formula  space group  theory  result  measured
Ce4ZrO10 (cerium zirconium oxide)  R-3m  r2SCAN shifted to the HSE06 gap  refractive index n (λ → ∞) 2.37; ε_∞ 5.62; refractive index at 589 nm 2.49; long-wavelength Δn 0.018; birefringence value (Δn) at λ = 589 nm 0.026; ν_d 14  -
C14H14N2O6Sn  C2/c  r2SCAN+rVV10 shifted to the HSE06 gap  refractive index n (λ → ∞) 1.77; ε_∞ 3.15; refractive index at 589 nm 1.82; long-wavelength Δn 0.337; birefringence value (Δn) at λ = 589 nm 0.388; ν_d 21  -
Bi2O7Si2  C2/m  r2SCAN shifted to the HSE06 gap  refractive index n (λ → ∞) 1.98; ε_∞ 3.91; refractive index at 589 nm 2.02; long-wavelength Δn 0.088; birefringence value (Δn) at λ = 589 nm 0.092; ν_d 29  -
Na2PbMnCl6 (sodium lead manganese chloride)  R3  r2SCAN+U+rVV10 shifted to the HSE06 gap  refractive index n (λ → ∞) 1.83; ε_∞ 3.33; refractive index at 589 nm 1.87; long-wavelength Δn 0.009; birefringence value (Δn) at λ = 589 nm 0.009; ν_d 26  -
TlSrYCl6 (thallium strontium yttrium chloride)  P-31c  r2SCAN+rVV10 shifted to the HSE06 gap  refractive index n (λ → ∞) 1.74; ε_∞ 3.01; refractive index at 589 nm 1.77; long-wavelength Δn 0.023; birefringence value (Δn) at λ = 589 nm 0.024; ν_d 33  -
PbSeO3  P21/m  r2SCAN shifted to the HSE06 gap  refractive index n (λ → ∞) 2.09; ε_∞ 4.38; refractive index at 589 nm 2.15; long-wavelength Δn 0.124; birefringence value (Δn) at λ = 589 nm 0.127; ν_d 26  refractive index = 2.14 (mineral optics)
mawsonite (Cu6Fe2S8Sn)  -  r2SCAN shifted to the HSE06 gap  refractive index n (λ → ∞) 3.40; ε_∞ 11.5; refractive index at 589 nm 4.07; long-wavelength Δn 0.054; birefringence value (Δn) at λ = 589 nm 0.138; optical absorption edge at 1 μm⁻¹ (direct transitions only) 1.37 eV  -
Sr3LuFeO6 (strontium lutetium iron oxide)  R-3c  r2SCAN+U shifted to the HSE06 gap  refractive index n (λ → ∞) 1.96; ε_∞ 3.86; refractive index at 589 nm 2.01; long-wavelength Δn 0.088; birefringence value (Δn) at λ = 589 nm 0.103; ν_d 26  -